Simulation summary

rhombohedral F$_8$Li$_2$Ni$_3$ in R$\bar{3}$m
functional: LDA+U
maximum site-projected spin moment: 1.734 μB

Bi$_2$SeTe$_2$, 2D slab, in-plane ε$_{xx}$ = ε$_{yy}$ = +2.4%
functional: r2SCAN+D3(BJ)
EA: 4.84 eV

SrPbF4 in P4/mmm
functional: GW (G₀W₀@PBE)
computed lowest direct band-gap energy E$_{dir}$: 7.391 eV

InF3 in Pm-3m, -3% biaxial strain in the (110) plane
functional: LDA
volume: 16.9 Å³ per atom
lab value: unstrained InF3 (R-3c): volume 15.19 Å³/atom (diffraction)